Simulation summary

PBEsol, Reuss's bound at 300 K, on the crystal relaxed again in that gives Al in Fm-3m a bulk modulus of 75 GPa. In experiments on Al (Fm-3m), the bulk modulus is 70 GPa (typical value). rVV10 predicts that PbF2 in Fm-3m has a bulk modulus of 74 GPa. When it is measured, the bulk modulus is 63 GPa (cubic, 296 K, adiabatic). r²SCAN0 predicts that B1 BaO has a bulk modulus of 80 GPa. In experiments on BaO (Fm-3m), the bulk modulus is 70.7 GPa (298 K, adiabatic). r²SCANh predicts that tetragonal TlInSe<sub>2</sub> in I4/mcm has a bulk modulus of 28 GPa. PET-MAD, Reuss's bound at 300 K, on a structure that the potential relaxed and DFT didn't gives SrGeO3 in Pm-3m a bulk modulus of 176 GPa. When it is measured, the bulk modulus is 194 GPa (powder X-ray diffraction in a diamond anvil cell). optB86b-vdW predicts that ZrNiSn half-Heusler has a bulk modulus of 129 GPa. AFQMC, under hydrostatic pressure predicts that cubic LiI (based on the r²SCAN-rVV10 crystal structure) (remark: in a supercell of 8 atoms, carried to the infinite crystal by the RPA) has a bulk modulus of 23 GPa. When it is measured, the bulk modulus is 16.84 GPa (NaCl structure, Murnaghan fit to 45 kbar, piston displacement compression). B3LYP predicts that skutterudite CoAs<sub>3</sub> has a bulk modulus of 104 GPa. Experiment gives it a bulk modulus of 101 GPa (skutterudite). PBE+D3 gives the cesium manganese bromide CsMnBr<sub>3</sub> in P6<sub>3</sub>/mmc a bulk modulus of 15 GPa. PBE0 predicts that galena (PbS) in Fm-3m has a bulk modulus of 59 GPa. Experiment gives PbS (Fm-3m) a bulk modulus of 52.9 GPa. PET-MAD, Reuss's bound at 300 K, on a structure that the potential relaxed and DFT didn't predicts that cubic InAs in F-43m has a bulk modulus of 54 GPa. When InAs (F-43m) is measured, the bulk modulus is 58 GPa (cubic). revPBE predicts that Eu3Fe5O12 in Ia-3d has a bulk modulus of 120 GPa. In experiments on it, the bulk modulus is 155 GPa (garnet, single crystal, 298 K, from single-crystal stiffnesses). PBE+D3 gives CsCl-type CsBr in Pm-3m a bulk modulus of 15 GPa. Experimentally, CsBr (Pm-3m) has a bulk modulus of 15.6 GPa (cubic, single crystal, 298 K, from single-crystal elastic constants). PBE0 gives Ti<sub>2</sub>GeC MAX phase in P6<sub>3</sub>/mmc a bulk modulus of 175 GPa. Measurements on it find a bulk modulus of 211 GPa (298 K, compression). LDA, Reuss's bound, as under hydrostatic pressure gives α-BiB<sub>3</sub>O<sub>6</sub> a bulk modulus of 19 GPa. Measurements on it find a bulk modulus of 38 GPa (high-pressure powder XRD). vdW-DF3-opt2 gives alpha-Co in P6<sub>3</sub>/mmc a bulk modulus of 232 GPa. As measured, Co (P63/mmc) has a bulk modulus of 190 GPa (single crystal, from ultrasonic elastic constants).